First-principles data

formula	symmetry	system	lab value	theory	remark	result
AuCs$_2$F$_6$Li	I4/mmm, #139	+6.75% shear, axes [110] and [001]	-	r2SCAN+D3(BJ)	-	static dielectric constant 11
CaFO	C2/m, #12	-	-	DD-r2SCANH	-	calculated lowest direct bandgap 8.615 eV
F$_5$N$_2$P	Immm, #71	-	-	r2SCAN+D3(BJ)	-	atomic volume 15 Å³ per atom
MgCoNi2C	P4/mmm	-	-	hybrid DFT (HSE06)	doubtful: it includes the strain energy of another functional's geometry	ΔH$_f$ 0.0 eV per atom
Y3Co2Pd	P4/mmm	-	-	DFT (r2SCAN)	-	atomic volume 20 Å³ per atom
Al$_2$As$_6$Ga$_5$Sb	R3m, #160	uniaxial strain ∥ [11$\bar{2}$0]: +1%	-	DFT (r2SCAN)	doubtful: the gap is so narrow that the bands may be crossed or inverted	calculated lowest direct bandgap 0.095 eV
SrHgCu2As2	P-3m1	-	-	DFT (r2SCAN)	-	ΔH$_f$ -0.4 eV per atom
ZnTaVO6	P1	(001) plane strained biaxially by +1%	-	DFT (PBEsol)	-	lowest Γ-point phonon frequency excluding acoustic modes (imaginary reported as negative) 61.98 cm-1; mean electronic dielectric constant ε$_∞$ 3.986; orientationally averaged refractive index in the long-wavelength limit 1.997
PtS$_2$Te$_2$Ti	P3m1, #156	-	-	r2SCAN+rVV10	-	atomic volume 23 Å³ per atom
TaMoN	P4/nmm	-	-	DFT (r2SCAN)	-	phonon-limited in-plane resistivity ρ$_{ab}$ at room temperature 9.070 uOhm cm; c-axis electron-phonon resistivity at room temperature 67.51 uOhm cm; electron-phonon coupling strength λ 0.424; electron mean free path (EMFP) at room temperature 15.22 nm
ZnSc2GeN4	Pm	-	-	DFT (r2SCAN)	-	lowest Γ-point phonon frequency excluding acoustic modes (imaginary reported as negative) 117.8 cm-1; mean electronic dielectric constant ε$_∞$ 6.193; orientationally averaged refractive index in the long-wavelength limit 2.489
AlGa$_2$Ir$_3$Rh$_3$Sc$_3$	Imm2, #44	-	-	r2SCAN+SOC	-	atomic volume 15 Å³ per atom
InZnZr$_2$	Cmmm, #65	-	-	DFT (PBEsol)	-	ν$_{VRH}$ 0.304; longitudinal wave velocity of the polycrystalline aggregate 4.729 km s⁻¹; polycrystalline transverse sound velocity 2.509 km s⁻¹; Debye temperature from elastic constants 309.4 K
CuGaLa$_2$	Pmm2, #25	-	-	hybrid DFT (HSE06)	-	calculated energy band gap 0.0 eV
CuAu-ordered copper indium sulfide	-	-	-	DFT (r2SCAN)	-	lowest Γ-point phonon frequency excluding acoustic modes (imaginary reported as negative) 66.32 cm-1
Al$_4$IrRh$_3$	P4/mmm, #123	-	-	DFT (r2SCAN)	-	density 9.538 g/cc; ⟨d$_{NN}$⟩ 2.579 Å; cell parameter a 2.980 Å; unit-cell edge length c 11.93 Å; Ir-site bond length averaged over the 8 nearest neighbours 2.594 Å
Cd$_7$Se$_5$Te$_2$	R$\bar{3}$m, #166	-	-	DFT (PBEsol)	-	ΔH$_f$ -0.4 eV per atom
LaSc$_4$	I4/mmm, #139	uniaxial [001] strain of +2.4%, laterally clamped	-	DFT (PBEsol)	-	lowest Γ-point phonon frequency excluding acoustic modes (imaginary reported as negative) 57.86 cm-1
O$_6$PbSn$_2$Sr	R3, #146	uniaxial strain ∥ [0001]: +1.6%	-	DFT (r2SCAN)	-	lowest Γ-point phonon frequency excluding acoustic modes (imaginary reported as negative) 92.78 cm-1; mean electronic dielectric constant ε$_∞$ 4.226; orientationally averaged refractive index in the long-wavelength limit 2.056; linear birefringence (e-ray index minus o-ray index) -0.033
LaPtZn	P$\bar{6}$m2, #187	-	-	hybrid DFT (HSE06)	-	elastic stiffness c44 16.41 GPa
Co$_2$Mo$_2$NiPt	P4/mmm, #123	-	-	DFT (PBEsol)	doubtful: the cell is unstable against strain in DFT	elastic stiffness c11 255.9 GPa; elastic stiffness c12 318.6 GPa; elastic stiffness c13 193.6 GPa; elastic stiffness c33 434.1 GPa; elastic stiffness c44 90.04 GPa
Au$_2$NiSc$_3$	P4/mmm, #123	-	-	DFT (PBEsol)	-	density of states N(E) averaged over approximately E$_F$ ± 0.2 eV 0.781 states/eV per atom; ħω_p (directional average) 5.412 eV; intraband plasma frequency ω$_p$ (E ∥ ab) 5.749 eV; Drude plasma energy ħω_p along the c axis 4.666 eV; direction-averaged resistivity scaling figure of merit (ρ$_{0λ}$) 9.277 10⁻¹⁶ Ω m²; basal-plane ρλ 8.622 10⁻¹⁶ Ω m²
C$_2$La$_2$OS	Cm, #8	-	-	DFT (LDA)	doubtful: it includes the strain energy of another functional's geometry	energy relative to the composition-weighted average of LaCO and LaCS in their C2/m forms 159.6 meV/atom
GaIn$_4$P$_5$	I$\bar{4}$, #82	-	-	PET-OMat-S (machine-learned potential)	-	K$_0$ 61 GPa
tetragonal lanthanum oxyfluoride	-	-	volume = 16.32 Å³/atom (diffraction)	DFT (LDA)	-	atomic volume 15 Å³ per atom
FePd3Al4	P4/mmm	-	-	SevenNet-0 (machine-learned potential)	-	elastic stiffness c44 48.74 GPa; ν$_{VRH}$ 0.389; longitudinal wave velocity of the polycrystalline aggregate 5.183 km s⁻¹; polycrystalline transverse sound velocity 2.210 km s⁻¹; Debye temperature from elastic constants 309.8 K
AuIr$_3$Sr$_2$	R$\bar{3}$m, #166	-	-	DFT (PBEsol)	doubtful	resistivity ρ at 300 K 137 uOhm cm
Mg2Hg2Se3Te	P3m1	-	-	DFT (r2SCAN)	-	lowest Γ-point phonon frequency excluding acoustic modes (imaginary reported as negative) 18.24 cm-1
AgZn2InO4	I-42m	-3% uniaxial strain along [110], other dimensions held	-	DFT (PBEsol)	-	E$_{strain}$ 6.230 meV/atom; axial stress under uniaxial loading (tensile positive) -4.917 GPa
Pt2Fe5Pd	I4/mmm	-	-	TPSS	-	net magnetic moment μ 1.9 μB per atom
CuLa$_3$N$_3$	P4/mmm, #123	-	-	DFT (LDA)	-	density of states N(E) averaged over approximately E$_F$ ± 0.2 eV 0.230 states/eV per atom
C$_2$GeSi	R3m, #160	uniaxial strain ∥ [0001]: +0.5%	-	PBEsol+D3(BJ)	-	calculated lowest direct bandgap 2.011 eV